Task: estimate the GGA-PBE result for C at the N position (site 1 of 6) in YAl3In2N6 (P3m1, #156) (1 in every 24 substituted).
Answer: calculated largest energy gap near the Fermi level 0.938 eV and calculated HOMO-LUMO gap 0.000 eV

Q: What does WC give for ordered Cd0.5Zn0.5S0.5Se0.5 (P3m1, #156)?
A: The calculated largest energy gap near the Fermi level is 0.615 eV and the calculated HOMO-LUMO gap is 0.615 eV.
Experiment gives Cd0.5Zn0.5S0.5Se0.5 (wurtzite, P63mc) a band gap of 2.45 eV (film, 300 K, optical transmission).

Q: What does LAK give for BaB6 (barium hexaboride) (R-3m, #166) (with +3% equibiaxial strain applied parallel to (111))?
A: The calculated largest energy gap near the Fermi level is 0.375 eV and the calculated HOMO-LUMO gap is 0.375 eV.

Task: estimate the GGA-PBEsol result for a neutral interstitial Li atom in ordered Y3In0.5Al0.5N4 (C2/m, #12) (supercell size: 32 atoms).
Answer: calculated largest energy gap near the Fermi level 0.700 eV and calculated HOMO-LUMO gap 0.000 eV